First-principles data

| crystal | space group | functional | V/N [Å3/atom] | expt. |
|---|---|---|---|---|
| spinel Ti₂LiO₄ | Fd3̄m | GGA-PBE | 11 | volume 10.55 Å³/atom (diffraction) |